CsPO2H2 (space group #62), antimony incorporated on the phosphorus sublattice (Sb_{P}), on 1 of 8 sublattice sites by AM05 => theoretical largest E_g near the Fermi energy 4.399 eV, theoretical E_gap (HOMO-LUMO) 4.399 eV
GaAl4PAs4 (space group #1) by r2SCAN+D3(BJ)-ATM => theoretical largest E_g near the Fermi energy 1.741 eV, theoretical E_gap (HOMO-LUMO) 1.741 eV
MgZn3O4 (space group Cmcm), neutral O vacancy (site 2 of 2), 32-atom cell by PBEsol0 => theoretical largest E_g near the Fermi energy 3.743 eV, theoretical E_gap (HOMO-LUMO) 3.743 eV [experiment: MgZn3O4 (alloy, P63mc): band gap = 3.83 eV (film, optical absorption)]
palmierite-type Ba3Nb2O8, antimony incorporated on the niobium sublattice (Sb_{Nb}), on 1 of 4 sublattice sites by HSE06 => theoretical largest E_g near the Fermi energy 5.327 eV, theoretical E_gap (HOMO-LUMO) 5.327 eV